Formula; Symmetry; Functional; Remark; Result; expt.
rhombohedral GaIr4Mn2Ge; No. 166; r2SCAN; -; "site magnetic moment (max.) 3.77 Bohr magnetons; Js 0.95 T; absolute spin polarisation at the Fermi level 80 %; E(lowest non-FM order) − E(FM) 101 meV per magnetic atom"; -
tetragonal In4MgSc3; No. 139; r2SCAN; the magnetic order is undecided; "site magnetic moment (max.) 0.38 Bohr magnetons; Js 0.06 T; absolute spin polarisation at the Fermi level 10 %; E(lowest non-FM order) − E(FM) 1 meV per magnetic atom"; -
FeAl2B2; P4/mbm; r2SCAN; the magnetic order is undecided; "site magnetic moment (max.) 0.72 Bohr magnetons; Js 0.00 T; absolute spin polarisation at the Fermi level 0.00 %; E(lowest non-FM order) − E(FM) -3 meV per magnetic atom"; -
triclinic Fe4Ba4O11; No. 1; r2SCAN; -; "site magnetic moment (max.) 3.68 Bohr magnetons; Js 0.00 T; E(lowest non-FM order) − E(FM) -163 meV per magnetic atom"; -
rhombohedral Ni8YCa3; No. 160; r2SCAN; the magnetic order is undecided; "site magnetic moment (max.) 0.22 Bohr magnetons; Js 0.09 T; absolute spin polarisation at the Fermi level 32 %; E(lowest non-FM order) − E(FM) 2 meV per magnetic atom"; -
alpha-Fe2O3; R-3c; r2SCAN; -; "site magnetic moment (max.) 3.70 Bohr magnetons; Js 0.00 T; E(lowest non-FM order) − E(FM) -398 meV per magnetic atom"; ordered moment = 4.9 μB (hematite, for Fe, bulk), saturation magnetisation = 0.00314 T (hematite (α), approximate, weak ferromagnetism)
tetragonal Co5Ti4Mg; No. 123; r2SCAN; the magnetic order is undecided; "site magnetic moment (max.) 1.40 Bohr magnetons; Js 0.28 T; absolute spin polarisation at the Fermi level 52 %; E(lowest non-FM order) − E(FM) 2 meV per magnetic atom"; -
cubic Co2FeMn; No. 225; r2SCAN; -; "site magnetic moment (max.) 3.15 Bohr magnetons; Js 2.31 T; absolute spin polarisation at the Fermi level 21 %; E(lowest non-FM order) − E(FM) 259.9 meV per magnetic atom"; -
hexagonal SnSc3; No. 194; r2SCAN; -; "site magnetic moment (max.) 0.57 Bohr magnetons; Js 0.30 T; absolute spin polarisation at the Fermi level 22 %; E(lowest non-FM order) − E(FM) 24 meV per magnetic atom"; -
Nb4CoPt3; Pmm2; r2SCAN; -; "site magnetic moment (max.) 1.57 Bohr magnetons; Js 0.06 T; absolute spin polarisation at the Fermi level 2 %; E(lowest non-FM order) − E(FM) -45 meV per magnetic atom"; -
hexagonal MnMgGe; No. 189; r2SCAN; -; "site magnetic moment (max.) 3.70 Bohr magnetons; Js 0.00 T; absolute spin polarisation at the Fermi level 0.00 %; E(lowest non-FM order) − E(FM) -131 meV per magnetic atom"; MnMgGe (P4/nmm): ordered moment = 3.3 μB (powder, for Mn, 2 K, neutron diffraction)
cubic InEu3O; No. 221; r2SCAN; the magnetic order is undecided; "site magnetic moment (max.) 6.67 Bohr magnetons; Js 0.00 T; absolute spin polarisation at the Fermi level 0.00 %; E(lowest non-FM order) − E(FM) -1 meV per magnetic atom"; -
monoclinic Cr3RbS5; No. 12; r2SCAN; the magnetic order is undecided; "site magnetic moment (max.) 2.77 Bohr magnetons; Js 0.00 T; E(lowest non-FM order) − E(FM) -16 meV per magnetic atom"; -
hexagonal Nb3CoS6; No. 182; r2SCAN+rVV10; -; "site magnetic moment (max.) 2.06 Bohr magnetons; Js 0.00 T; absolute spin polarisation at the Fermi level 0.00 %; E(lowest non-FM order) − E(FM) -386 meV per magnetic atom"; ordered moment = 1.96 μB (single crystal, for Co, single-crystal neutron diffraction)
antiperovskite Mn3PdN; Pm-3m; r2SCAN; -; "site magnetic moment (max.) 3.32 Bohr magnetons; Js 0.00 T; absolute spin polarisation at the Fermi level 0.00 %; E(lowest non-FM order) − E(FM) -104 meV per magnetic atom"; -
trigonal Mn3Ta; No. 156; r2SCAN; -; "site magnetic moment (max.) 3.74 Bohr magnetons; Js 0.00 T; absolute spin polarisation at the Fermi level 0.00 %"; -
spinel Rh2CoO4; -; r2SCAN; -; "site magnetic moment (max.) 2.39 Bohr magnetons; Js 0.00 T; E(lowest non-FM order) − E(FM) -10 meV per magnetic atom"; ordered moment = 3.11 μB (cubic spinel, for Co, 4 K, neutron powder diffraction)
orthorhombic MnK2S2; No. 72; r2SCAN; -; "site magnetic moment (max.) 4.06 Bohr magnetons; Js 0.00 T; E(lowest non-FM order) − E(FM) -203 meV per magnetic atom"; ordered moment = 2.279 μB (orthorhombic MnK2S2 type, single crystal, for Mn, 4 K, single-crystal neutron diffraction)
triclinic Fe9O10; No. 2; r2SCAN+U+rVV10; -; "site magnetic moment (max.) 3.94 Bohr magnetons; Js 0.00 T; E(lowest non-FM order) − E(FM) -51 meV per magnetic atom"; Fe0.9O (alloy, Fm-3m): saturation magnetisation = 0.251 T (298 K, anomalous ferromagnetic-like off-stoichiometric sputtered film, antiferromagnetic in bulk, SQUID magnetometry)
η-Mn3N2; I4/mmm; r2SCAN; -; "site magnetic moment (max.) 3.39 Bohr magnetons; Js 0.00 T; absolute spin polarisation at the Fermi level 0.00 %; E(lowest non-FM order) − E(FM) -263 meV per magnetic atom"; ordered moment = 3.4 μB (for Mn, 11 K, neutron powder diffraction)
triclinic Ta2AgF12; No. 2; r2SCAN+rVV10; the magnetic order is undecided; "site magnetic moment (max.) 0.62 Bohr magnetons; Js 0.06 T"; -
V3MoO6; R-3; r2SCAN+U; -; "site magnetic moment (max.) 1.63 Bohr magnetons; Js 0.00 T; E(lowest non-FM order) − E(FM) -99 meV per magnetic atom"; -
ε-FeSi; P213; r2SCAN; the magnetic order is undecided; "site magnetic moment (max.) 1.50 Bohr magnetons; Js 0.00 T; absolute spin polarisation at the Fermi level 0.00 %; E(lowest non-FM order) − E(FM) -3 meV per magnetic atom"; FeSi (phase not stated): saturation moment per atom = 0.1 μB (5 K, disordered alloy, per Fe atom, magnetisation measurements)
orthorhombic Fe4Bi2O9; No. 55; r2SCANh; -; "site magnetic moment (max.) 3.94 Bohr magnetons; Js 0.00 T; E(lowest non-FM order) − E(FM) -209 meV per magnetic atom"; ordered moment = 3.52 μB (single crystal, for Fe, 15 K, single-crystal neutron diffraction)
cubic RuMg6O8; No. 225; r2SCAN; -; "site magnetic moment (max.) 1.15 Bohr magnetons; Js 0.00 T"; -
tetragonal Ga4Ti2Dy; No. 139; r2SCAN; 4f moments left out; "site magnetic moment (max.) 0.76 Bohr magnetons; Js 0.00 T; absolute spin polarisation at the Fermi level 0.00 %; E(lowest non-FM order) − E(FM) -13 meV per magnetic atom"; -
triclinic CoNi2Cs2Se4; No. 2; HSE06; -; "site magnetic moment (max.) 1.18 Bohr magnetons; Js 0.04 T"; -
MnCo2Al4; I4/mmm; r2SCAN; -; "site magnetic moment (max.) 3.00 Bohr magnetons; Js 0.17 T; absolute spin polarisation at the Fermi level 35 %; E(lowest non-FM order) − E(FM) 10 meV per magnetic atom"; -
orthorhombic CoAc3O6; No. 36; r2SCAN; the magnetic order is undecided; "site magnetic moment (max.) 2.71 Bohr magnetons; Js 0.27 T; E(lowest non-FM order) − E(FM) 0.0 meV per magnetic atom"; -
Ta6Mo5Mn; Immm; r2SCAN; -; "site magnetic moment (max.) 2.94 Bohr magnetons; Js 0.00 T; absolute spin polarisation at the Fermi level 0.00 %; E(lowest non-FM order) − E(FM) -68 meV per magnetic atom"; -
monoclinic V4Zn2O9; No. 15; r2SCAN+U; the magnetic order is undecided; "site magnetic moment (max.) 1.47 Bohr magnetons; Js 0.00 T; E(lowest non-FM order) − E(FM) -4.7 meV per magnetic atom"; -
Ti4MnBi2; I4/mcm; r2SCAN; -; "site magnetic moment (max.) 2.33 Bohr magnetons; Js 0.08 T; absolute spin polarisation at the Fermi level 78 %; E(lowest non-FM order) − E(FM) 27 meV per magnetic atom"; -